DFT results

At the DFT (r2SCAN) level, Cu5MgZn7 (space group Imm2, No. 44) shows an intraband plasma frequency of 5.62 eV, a root-mean-square Fermi velocity of 8.71 ×10⁵ m/s, a resistivity–mean free path product (ρλ) of 14.7 ×10⁻¹⁶ Ω m², a minimum plasma energy ħω_p of 5.29 eV, a largest principal value of ω_p of 5.94 eV and a resistivity–mean free path product along the best axis of 13.4 ×10⁻¹⁶ Ω m².
When C4H2F2N2O3 (P212121) is measured, the volume is 11.04 Å³/atom (294 K, diffraction). According to r2SCAN+rVV10, C4H2F2N2O3 (space group P212121) has a volume per atom of 10.2 Å3/atom.
At the DFT (r2SCAN) level, rock-salt germanium(II) sulfide shows an imaginary part of the interband dielectric function at 0.5 eV of 8.4, an imaginary part of the interband dielectric function at 0.75 eV of 14, an imaginary part of the interband dielectric function at 1 eV of 19, an imaginary part of the interband dielectric function at 1.25 eV of 25, an imaginary part of the interband dielectric function at 1.5 eV of 35 and an imaginary part of the interband dielectric function at 2 eV of 40.
According to r2SCAN+rVV10, Bi2MgSe4 (space group R-3m) has an E_hull of 12 meV per atom, an atomization energy per atom of 3.25 eV per atom, a ρ of 6.74 g/cm³ and a formation energy E_f calculated with spin–orbit coupling (SOC) of -0.646 eV per atom.
At the hybrid DFT (HSE06) level, O6P4S (space group P21/c, No. 14) shows a calculated minimum vertical gap between the valence and conduction bands of 4.77 eV and a calculated E_g (with SOC) of 4.60 eV.
According to DFT (r2SCAN), CuScYZn (space group F-43m, No. 216) has an Y 4d partial density of states at the Fermi level per eV per Y atom of 0.94, a Sc 3d partial density of states at the Fermi level per eV per Sc atom of 0.88, a Cu 3d partial density of states at the Fermi level per eV per Cu atom of 0.14 and a Zn 3d partial density of states at the Fermi level per eV per Zn atom of 0.012.
At the DFT (r2SCAN) level, CaMg3Ga2 (space group C2/m) shows an E_form of -0.28 eV per atom.
At the r2SCAN+rVV10 level, ClH3O5 (space group P21/c, No. 14) shows a 1s-projected electron count per H site in the occupied bands of 0.4, a mean energy of the filled hydrogen 1s states measured from the valence band edge of -8.23 eV, a 3p-projected electron count per Cl site in the occupied bands of 1.4, a mean energy of the filled chlorine 3p states measured from the valence band edge of -7.06 eV, a 2p-projected electron count per O site in the occupied bands of 4.7 and a mean energy of the filled oxygen 2p states measured from the valence band edge of -3.27 eV.
At the DFT (r2SCAN) level, KLiHgTe2 (space group I-4m2) shows an E_g (r2SCAN, no SOC) of 1.02 eV.
According to hybrid DFT (HSE06), AgF6HfK (space group P312, No. 149) has a calculated bandgap of 5.36 eV.
At the DFT (r2SCAN) level, Y2Ni2Au (space group Cmmm) shows a 450 nm reflectance of 51 %, a 550 nm reflectance of 55 %, a 633 nm reflectance of 57 % and a 650 nm reflectance of 58 %.
At the DFT (r2SCAN) level, Pd2HfSb (space group P63/mmc) shows an E_form of -0.65 eV per atom.